Computed values

Within SCAN, HfTiCN [R3m, No. 160] (remark: doubtful: it includes the strain energy of another functional's geometry) is found to have an E_form of -1.5 eV atom⁻¹.
BaZn2 [Imma, No. 74] ((001) biaxial strain, ε = -3%) was studied in DFT-PBE, where its mean density of states in a window of roughly ±0.2 eV centred on EF equals 0.642 states/eV per atom.
Within revTPSS, MnPtSb [P42/mmc, No. 131] is found to have a total magnetic moment per atom of 1.5 Bohr magnetons per atom. Measurements on MnPtSb (F-43m) find a saturation moment per atom of 1.32 μB (ground state).
Within DFT-r2SCAN, B2 CoGa is found to have an E_form of -0.2 eV atom⁻¹. In the lab, it shows a formation enthalpy of -71 kJ/mol (B2).
Ba2TiSnO6 [P4/mmm, No. 123] ((001) biaxial strain, ε = -1.5%) was studied in DFT (LDA), where its calculated electronic band gap equals 2.6 eV.
LuGaAl2O6 [R3, No. 146] was studied in DFT-PBE, where its CBM effective mass equals 0.35 m₀.
Within DFT (LDA), ordered Mg0.5Zn0.5SnO3 [R3, No. 146] is found to have a mean atomic volume of 11 Å^3/atom.
γ′-Co4N was studied in DFT-PBE, where its mean density of states in a window of roughly ±0.2 eV centred on EF equals 1.329 states/eV per atom, its near-EF spin polarization equals -81.02 % and its largest local magnetic moment (spin contribution) equals 1.946 Bohr magnetons. Experiment gives Co4N (Pm-3m) an ordered moment of 1.75 μB (film, for Co, 17 K, polarised neutron reflectivity at 0.5 T).
ordered Mg0.5Zn0.5SiN2 [Pc, No. 7] (under an applied pressure of 20 GPa) was studied in HSE06@PBE, where its calculated electronic band gap equals 5.8 eV.
ZnI2O6 [P21, No. 4] was studied in PBE0@PBE, where its calculated electronic band gap equals 5.5 eV. In experiments on it, the optical gap is 3.9 eV (at room temperature, by optical absorption).
PrVGe3 [P63/mmc, No. 194] was studied in DFT-PBE, where its lattice parameter a equals 6.287 angstrom and its unit-cell edge length c equals 5.645 angstrom. Experimentally, PrVGe3 (P63/mmc) has a = 6.229, c = 5.657 Å (polycrystal, powder X-ray diffraction).
PbMg4Se5 [I4/mmm] (at 3 GPa) was studied in DFT-PBE, where its mean atomic volume equals 22 Å^3/atom.
Within vdW-DF-cx, alpha-Nb2C [Pnma, No. 62] (+1.6% strain along [010], no Poisson relaxation) is found to have a mean density of states in a window of roughly ±0.4 eV centred on EF of 0.487 states/eV per atom, a strain-induced change in total energy of 4.876 meV atom⁻¹ and a uniaxial tensile stress (negative in compression) of 6.535 GPa.
ordered Ru3Ge0.5Si0.5 [R-3m, No. 166] was studied in DFT-PBEsol, where its mean density of states in a window of roughly ±0.2 eV centred on EF equals 1.190 states/eV per atom.
Li4MnCo3O8 [C2/m, No. 12] was studied in DFT-PBE, where its ρ_calc equals 4.763 g/cm^3, its average distance from each atom to its closest neighbor equals 1.976 angstrom, its lattice parameter a equals 10.02 angstrom, its cell length b equals 5.682 angstrom, its unit-cell edge length c equals 5.745 angstrom and its angle β between the conventional lattice vectors a and c equals 124.3 °.
Within LAK, InVC2 [R3m] (remark: doubtful: it includes the strain energy of another functional's geometry) is found to have an E_form of 0.5 eV atom⁻¹.
Within WC, infinite-layer CaCuO2 is found to have a mean atomic volume of 12 Å^3/atom.
Within DFT-r2SCAN, RbH2PO3Te [Cm] is found to have a calculated minimum direct band gap of 3.403 eV.
Within DFT-PBEsol, PbAl2SnO6 [Fm-3m] (on the lattice of PbTi2SnO6) is found to have an average distance from each atom to its closest neighbor of 2.118 angstrom and a mean Al-site bond distance (CN = 6) of 1.956 angstrom.
Bi2S2Te [I4/mmm, No. 139] (under an applied pressure of 2 GPa) was studied in SevenNet-0 (machine-learned potential) (remark: doubtful: it relaxed to a cell whose proportions differ from the given one's by over 8%), where its mean atomic volume equals 26 Å^3/atom.
bcc In was studied in DFT-PBE, where its mean density of states in a window of roughly ±0.2 eV centred on EF equals 0.484 states/eV per atom, its average band velocity magnitude at EF equals 14.20 10⁵ m/s, its single-crystal elastic constant C11 equals 33.32 GPa, its single-crystal elastic constant C12 equals 33.87 GPa and its single-crystal elastic constant C44 equals 9.34 GPa.
Within DFT-r2SCAN, GeSe2 [Fdd2, No. 43] ((001) biaxial strain, ε = +0.75%) is found to have a calculated minimum direct band gap of 1.927 eV. In experiments on unstrained GeSe2 (P21/c), the band gap is 2.5 eV (crystalline).
MgPbS2 [Pmmn, No. 59] was studied in PBE+D3(BJ), where its calculated electronic band gap equals 1.1 eV.
Ba3ZrSn2O9 [P4/mmm, No. 123] was studied in vdW-DF2, where its reciprocal of the direction-averaged inverse hole effective mass equals 1.443 m₀.